At the PBEsol level, ZrO₂ (zirconium oxide) (Pnma, orthorhombic) (at a pressure of 1.5 GPa) shows a calculated min. direct gap of 4.290 eV. In experiments on ZrO2 (monoclinic, P21/c) at ambient pressure, the smallest direct gap is 5.3 eV (electron energy loss spectroscopy).

At the HSE06 level, InSc₃N₄ (indium scandium nitride) (Imm2, orthorhombic) (cell parameters taken from GaSc₃N₄) shows a calculated min. direct gap of 3.071 eV.

According to DD-r2SCANH, Si2H7NS (Cc) (+0.75% biaxial strain in the (001) plane) has a calculated min. direct gap of 5.257 eV.

At the DD-RSH-CAM level, zinc-blende BeS (biaxial ε∥ = +1.5%, (111) plane) shows a calculated min. direct gap of 7.158 eV.

According to TPSSh, BaCaBiBr (barium calcium bismuth bromide) (R-3m, rhombohedral) (under uniaxial strain of -4.5% in the [1-100] direction) has a calculated min. direct gap of 2.368 eV.

According to r²SCAN, TlC₄O₂F₂ (P-1, triclinic) (+1.5% strain along [010], no Poisson relaxation) has a calculated min. direct gap of 3.316 eV.

At the HSE06 level, NaCaIrH₆ (sodium calcium iridium hydride) (P4/nmm, tetragonal) (biaxial ε∥ = -0.8%, (001) plane) shows a calculated min. direct gap of 4.811 eV, a ΔE vs. the undeformed cell of 0.808 meV per atom and an average of the two in-plane principal stresses (tension taken as positive) of -0.794 GPa.

At the DD-r2SCANH level, γ-glycine (C₂H₅NO₂) (P3₁, trigonal) (at a pressure of 2 GPa) shows a calculated min. direct gap of 9.408 eV. In experiments on C2H5NO2 (P31) at ambient pressure, the optical gap is 4.86 eV (UV-vis transmission).

According to HSE06, ZnAsP (I212121) has a calculated min. direct gap of 2.262 eV.

According to GW (G0W0@HSE06), LaY₂Sc₃O₉ (lanthanum yttrium scandium oxide) (Cm, monoclinic) has a calculated min. direct gap of 5.663 eV.

At the GW (G0W0@r2SCAN) level, CsZnInCl₆ (cesium zinc indium chloride) (P312, trigonal) shows a calculated min. direct gap of 6.554 eV.

According to LDA, KCs₃I₄ (potassium cesium iodide) (Cmmm, orthorhombic) has a calculated min. direct gap of 3.737 eV.

According to vdW-DF3-opt1, CuScTe2 (I-42d) has a calculated min. direct gap of 1.125 eV.

According to LDA (VWN), CaBi₂S₄ (calcium bismuth sulfide) (I422, tetragonal) has a calculated min. direct gap of 0.833 eV.

According to r2SCAN50, CaZnSiGeN₄ (I-4, tetragonal) (biaxial ε∥ = +2%, (001) plane) has a calculated min. direct gap of 6.773 eV.

According to HSE06+D3, SiH₈ (I-4m2, tetragonal) (at a pressure of 1 GPa) has a calculated min. direct gap of 8.490 eV and a hole effective mass mh* harmonically averaged over directions of 2.374 m_0.